DFT results

VMoWNbO8 (Pmmm)
functional: PW91
remark: doubtful
density of states within about 0.4 eV of the Fermi level: 0.570 states/eV per atom

MoPt2-type VNi2(100) surface, slab thickness = 5.0 Å
functional: PBEsol
work function: 4.5 eV

2H-TaS2 (P63/mmc), nanosheet, 1 monolayer
functional: optB88-vdW
work function: 6.1 eV
experiment: TaS2 (P63/mmc): work function 5.6 eV

ordered Bi4Te2.5Se0.5 (P2/m)
functional: GFN1-xTB (tight binding)
shear modulus (Hill average): 30.71 GPa
Young's modulus (Hill average): 80.63 GPa
highest zone-centre vibration of the computed cell: 180.4 cm⁻¹
energy of mixing from Bi4Te3 and Bi4Se3 in the R-3m structure: 3.699 meV/atom
Poisson's ratio (Hill average): 0.313
longitudinal speed of sound in a polycrystal: 3.493 km/s

Y2Lu2S3O3 (C2)
functional: r²SCAN
density: 5.594 g/cm³
mean distance to the nearest neighbour: 2.280 Å
lattice constant a: 10.98 Å
lattice constant b: 6.279 Å
lattice constant c: 7.068 Å
β of the conventional cell: 125.0 °

Hf3Ge2(100) surface (P4/mbm), slab thickness = 3.5 Å
functional: r²SCAN
remark: doubtful: it includes the strain energy of another functional's geometry
surface energy: 2.3 J/m2

ordered W0.25Mo0.75O3 (Cm)
functional: rev-vdW-DF2
remark: without LO-TO splitting
top optical phonon: 1008 cm-1

ordered Sn0.5Ge0.5Si2N4 (Pm)
functional: HSE06@PBE
calculated widest gap near the Fermi level: 4.016 eV
calculated gap between filled and empty levels: 4.016 eV

Na2HgO2 (I4/mmm)
functional: PBE
energy of formation: -1.1 eV/atom

rock-salt ZrC(001) surface (Fm-3m), slab thickness = 9.4 Å
functional: PBE
density of states within about 0.2 eV of the Fermi level: 0.160 states/eV per atom

Ge5C(11-20) surface (P3m1), slab thickness = 3.8 Å
functional: r²SCAN
ionization energy: 4.8 eV

CaC2-type BaO2, Y dopant on a Ba site (Y_Ba), 1 in every 8 substituted
functional: PBEsol
net spin moment of the cell: 0.999 μB
largest spin moment on one atom: 0.433 μB

zinc-blende InN(110) surface, slab thickness = 7.1 Å
functional: PBE
mean distance to the nearest neighbour: 2.124 Å
distance between the film's outermost nuclei: 5.448 Å
shortest distance between two atoms: 2.081 Å

MgAl3Si8 (R-3m)
functional: PET-OMat-S (machine-learned potential)
bulk modulus: 68 GPa

marcasite-type RuAs2(100) surface (Pnnm), slab thickness = 8.2 Å
functional: r²SCAN
remark: doubtful: it includes the strain energy of another functional's geometry
surface energy: 2.2 J/m2

Cu2SnMoS6 (R3), neutral Mo-on-Cu antisite defect (Mo_Cu) (3-fold site), 30-atom cell, chemical potentials of the pure elements
functional: RPBE
remark: doubtful: it includes the strain energy of another functional's geometry
defect formation energy: -0.4 eV